Simulation summary

crystal & space group & case & experiment & functional & remark & result \\
\hline
ζ-niobia & - & - & - & HSE & - & high-frequency dielectric constant ε∞ 5.08; lowest Γ-point optical vibrational wavenumber 101 cm-1; ω_max(Γ) with LO–TO splitting 1006 cm-1 \\
MgV2O5 & Cmcm & - & - & Boltzmann equation in the hybrid HSE06 & without scattering by spins & lattice thermal conductivity anisotropy ratio κ_max/κ_min at room temperature (BTE, HSE06) 1.65; HSE06 Boltzmann-transport lattice thermal conductivity κl along the poorest-conducting direction at room temperature 5.19 W/m-K; average lattice thermal conductivity at room temperature (HSE06) 6.74 W/m-K \\
tetragonal AgCu2NbSe4 & P-42m, no. 111 & - & - & r²SCAN+rVV10 & - & E_f -0.54 eV atom⁻¹ \\
trigonal BaCa2O3 & P-3m1, no. 164 & temperature: 300 & - & HSE & - & lattice thermal conductivity along the c axis at room temperature (BTE, HSE06) 3.24 W/m-K \\
orthorhombic BaGa2B2O7 & Cmcm, no. 63 & - & - & HSE & - & computed band gap 6.04 eV \\
orthorhombic GaAsSe3 & Cmc21, no. 36 & - & - & HSE06+D3 & - & atomic volume 21.5 Å3/atom \\
anti-CdI2-type dititanium monoxide & - & - & - & r²SCAN & - & electrical resistivity of a square nanowire 8 nm wide at room temperature (r2SCAN) 22.6 micro-ohm cm \\
Cu2CdSnSe3S & Cm & temperature: 300 & - & HSE & - & lattice thermal conductivity along the c axis at room temperature (BTE, HSE06) 5.02 W/m-K \\
orthorhombic ordered MgSe0.8S0.2 & Immm, no. 71 & - & - & HSE & - & computed Eg^dir 2.69 eV \\
cubic Li2PdGa & F-43m, no. 216 & - & - & r²SCAN & - & root-mean-square Fermi speed ⟨v_F²⟩^(1/2) 9.42 10⁵ m/s; plasma frequency along the a axis 7.60 eV; Drude plasma frequency for E ∥ b 7.60 eV; c-axis plasma frequency 7.60 eV \\
ZrSnO4 & Cmmm & - & - & r²SCAN & - & lattice thermal conductivity along the a axis at room temperature from the Boltzmann transport equation with r2SCAN 24.24 W/m-K; lattice thermal conductivity along the b axis at room temperature (BTE, r2SCAN) 25.84 W/m-K; κph ∥ c (300 K, BTE, r2SCAN) 39.20 W/m-K; phonon mean-free-path at a normalised accumulated thermal conductivity of 0.5 at room temperature (Peierls–Boltzmann equation, r²SCAN) 63.2 nm; average LTC at room temperature excluding isotope scattering, from r2SCAN Boltzmann transport calculations 30.61 W/m-K; four-phonon contribution to the total scattering rate of heat-carrying phonons at room temperature (BTE, r2SCAN) 3.7 % \\
orthorhombic Y2AlGe3 & Pnma, no. 62 & - & - & r²SCAN & - & E_f -0.71 eV atom⁻¹ \\
rhombohedral Mn3WO6 & R-3, no. 148 & - & - & r²SCAN & - & E_f -2.12 eV atom⁻¹ \\
orthorhombic Y3Bi2Te & Immm, no. 71 & wavelength: 1310, thickness: 10 & - & r²SCAN+rVV10, from the optical spectrum & - & ħω_p (Drude) 3.81 eV \\
cubic RuRhGa2 & Fm-3m, no. 225 & - & - & r²SCAN & - & E_f -0.58 eV atom⁻¹ \\
spinel cadmium iron oxide & - & - & density = 5.76 g/cm³ (spinel, X-ray density); CdFe2O4 (alloy, Fd-3m): smallest direct gap = 2.1 eV (film, 130 nm, optical absorption) & PBE0 & - & computed Eg^dir 4.21 eV; volumetric mass density 5.79 g/cm³; decomposition energy (negative if stable) -2 meV/atom \\
Heusler MgPd2Sb & - & - & - & GGA-PBEsol & - & E_f -0.61 eV atom⁻¹ \\
rhombohedral Gd3InO6 & R-3, no. 148 & temperature: 300 & - & HSE & without scattering by spins & largest principal value of the lattice thermal conductivity tensor at room temperature (HSE06, phonon BTE) 10.58 W/m-K; mean phonon thermal conductivity κph at room temperature for isotopically pure material (Boltzmann transport, HSE06) 10.24 W/m-K; lattice thermal conductivity along the a axis at room temperature from the Boltzmann transport equation with HSE06 10.58 W/m-K; b-axis lattice thermal conductivity at room temperature (HSE06, phonon BTE) 10.58 W/m-K; lattice thermal conductivity along the c axis at room temperature (BTE, HSE06) 9.40 W/m-K \\
hexagonal Sc2InS & P63/mmc, no. 194 & - & - & r²SCAN & - & r2SCAN λ⟨ω²⟩ with spin-orbit correction where applied 147 meV²; α²F-weighted log-average phonon energy from r2SCAN, including any correction for SOC 14.0 meV \\
nickel & - & - & ordered moment = 0.6 μB (for Ni, reduced to saturation at 0 K), saturation magnetisation = 0.6 T (wrought) & r²SCAN & - & max. atomic moment 0.81 Bohr magnetons; saturation magnetisation μ_0M_s 0.82 T; absolute DOS spin polarization at EF 76 % \\
tetragonal Ba4LaO5(1 1 2) surface & I4/m, no. 87 & - & - & r²SCAN & - & work function φ 2.36 eV \\
monoclinic Y4Te2SeS4 & C2/m, no. 12 & - & - & HSE & - & computed Eg^dir 2.39 eV; bandgap calculated with spin–orbit coupling (SOC) 2.10 eV \\
orthorhombic Ti7Ge3O20 & Cmmm, no. 65 & - & - & r²SCAN, of the electrons alone, at long wavelengths & - & linear birefringence 0.207; refraction index 2.464 \\
Mn6AlSi & C2/m & (010) surface & - & r²SCAN & - & surface energy 1.86 J/m² \\